First-principles data

We ran LDA on Sr3Cr2O8 (#166) and found that its average volume per atom is 13.0 Å^3/atom. Experiment gives Sr3Cr2O8 (R-3m) a volume of 13.89 Å³/atom (diffraction). We ran r2SCAN-L on OsSe2 (#205) and found that its average volume per atom is 18.1 Å^3/atom. Experiment gives OsSe2 (Pa-3) a volume of 17.52 Å³/atom (diffraction). We ran r2SCAN on jamesonite Pb4FeSb6S14 and found that its average volume per atom is 25.0 Å^3/atom. As measured, it has a volume of 24.27 Å³/atom (296 K, diffraction). We ran SCAN on LaCuOS (#129) and found that its average volume per atom is 16.7 Å^3/atom. In the lab, it shows a volume of 17.00 Å³/atom (diffraction). We ran PBE0 on scheelite-type KIO4 and found that its average volume per atom is 17.9 Å^3/atom. Experimentally, it has a volume of 17.49 Å³/atom (diffraction). We ran vdW-DF3-opt2 on Pb4(BO3)2(SO4) (#14) and found that its average volume per atom is 14.7 Å^3/atom. Experiment gives Pb4(BO3)2(SO4) (P21/c) a volume of 14.55 Å³/atom (294 K, diffraction). We ran revPBE on TlInP2Se6 (#2) (remark: it relaxed far from the starting structure) and found that its average volume per atom is 38.0 Å^3/atom. Measurements on it find a volume of 26.06 Å³/atom (175 K, diffraction). We ran BEEF-vdW on BiTeI (P3m1) and found that its average volume per atom is 43.4 Å^3/atom. When Li2O (Fm-3m) is calculated with HSE06, the average volume per atom is 7.9 Å^3/atom. As measured, Li2O (Fm-3m) has a volume of 8.22 Å³/atom (diffraction). When cubic BAs (F-43m) is calculated with r2SCAN-L, the average volume per atom is 13.8 Å^3/atom. Experimentally, it has a volume of 13.63 Å³/atom (diffraction). We ran r2SCAN on hexagonal WC (P-6m2) and found that its average volume per atom is 10.4 Å^3/atom. Measurements on it find a volume of 10.38 Å³/atom (300 K, diffraction). We ran PBEsol on rock-salt RbH (#225) and found that its average volume per atom is 26.1 Å^3/atom. Experiment gives it a volume of 27.35 Å³/atom (298 K, diffraction).